First-principles data

Calculations on cubic Be2ScF7 (space group Pa-3, No. 205) with PBE0 yield a calculated bandgap energy of 10.34 eV.
With r2SCAN, we obtain for orthorhombic Cs2AgAuO2 (space group Imm2, No. 44) a net spin moment of 0.00 μB/atom.
Calculations on Ti2Ta5Ga3C4 (space group R-3m) with r2SCAN yield an E_form of -0.67 eV/atom.
With PBE0, we obtain for Cs2LiLuF6 (space group Fm-3m) a volume per atom of 17.2 Å3/atom.
Calculations on tetragonal NaTl2Cl3 (space group I4/mmm, No. 139) with r2SCAN+rVV10 yield a ρ of 5.16 g/cc, a decomposition energy (negative if stable) of 52 meV atom⁻¹ and an E_coh of 3.10 eV/atom.
Calculations on tetragonal SrMnCmO4 (space group I4mm, No. 107) with r2SCAN yield a volume per atom of 13.0 Å3/atom.
Calculations on orthorhombic AgBiOS (space group Pmn2_1, No. 31) with HSE06 yield a calculated bandgap energy of 1.77 eV. Experimentally, AgBiOS (tetragonal ZrSiCuAs type, P4/nmm) has a band gap of 1.5 eV (powder, diffuse reflectance UV-Vis).
With r2SCAN, we obtain for monoclinic Na14Bi5 (space group C2/m, No. 12) a volume per atom of 28.7 Å3/atom.
Calculations on Li2MgTiO4 (space group P4/nmm) with r2SCAN yield a calculated bandgap energy of 2.60 eV.
With r2SCAN+rVV10, we obtain for triclinic LiAgB2O4 (space group P-1, No. 2) a bulk modulus of 60 GPa.
Calculations on U3Co3Sb4 (space group I-43d) with PBE yield a maximum local magnetic moment of 1.49 μ_B, a saturation magnetisation μ_0M_s of 0.17 T and a magnitude of the spin polarization at the Fermi level of 100 %.
With r2SCAN+U, we obtain for tetragonal LiMnCrF6 (space group P4_2nm, No. 102) a net spin moment of 0.00 μB/atom. Experiment gives LiMnCrF6 (phase not stated) a saturation moment per atom of 0.456 μB (4.2 K).
With r2SCAN+rVV10, we obtain for orthorhombic ThIrC6 (space group Fmmm, No. 69) (no spin) a ρ of 8.60 g/cc, an E_coh of 7.72 eV/atom and a density of states at the Fermi energy of 0.361 per eV per atom.
Calculations on orthorhombic Na2MnCl4 (space group Pbam, No. 55) with r2SCAN+U+rVV10 (remark: the magnetic order is undecided) yield a maximum local magnetic moment of 4.48 μ_B, a saturation magnetisation μ_0M_s of 0.00 T and an energy of the lowest non-ferromagnetic order relative to the ferromagnetic state of 0.0 meV per magnetic atom.
Calculations on hexagonal LaBr2F (space group P6_3/mmc, No. 194) with diffusion Monte Carlo on cohesion (with LDA's fixed nodes) yield a diffusion Monte Carlo cohesive energy of 4.92 eV/atom.
Calculations on Cs4KAuSn4 (space group I-4) with r2SCAN yield a volume per atom of 63.5 Å3/atom.